DFT results

Formula; Space group; Case; Functional; Result; experiment
GaAl2P2As; P3m1; under biaxial strain of +3% in the (0001) plane; PBEsol; strain along the (0001) plane normal -1.471 %; -
AlBP2; R3m; -1.5% biaxial strain in the (11-20) plane; PBE; mean atomic volume 16.1 Å^3/atom; -
B1 potassium fluoride; -; -; GW (G₀W₀@PBE); calculated E_gap 9.87 eV; band gap 10.9 eV (rocksalt, 80 K, direct, Γ15(3/2)-Γ1 interband threshold, optical absorption)
cubic Laves phase CaNi2; -; -; revPBE; calculated E_gap 0.00 eV; band gap 0 eV (a metal, no gap)